{"compound": "CrGaB2O6", "space_group": "No. 148", "system": "H_O, 1 in 24", "method": "HSE06", "remark": "doubtful", "theoretical largest gap near EF [eV]": 2.165}
{"compound": "Ca3HfZr2N6(100) surface", "space_group": "No. 12", "system": "21.1 Å film", "method": "r²SCAN", "surface energy [J m⁻²]": 1.06}
{"compound": "ZrS3 (zirconium trisulfide)", "space_group": "No. 11", "system": "freestanding sheet, 1 layer", "method": "LDA", "theoretical E_gap [eV]": 0.99, "observed": "bulk ZrS3 (P21/m): band gap = 2.0 eV (roughly, at an unstated temperature)"}
{"compound": "TaRh2(010) surface", "space_group": "No. 65", "system": "11.9 Å film", "method": "HSE06", "electronic density of states near the Fermi level (within about 0.2 eV) [states/eV per atom]": 0.319}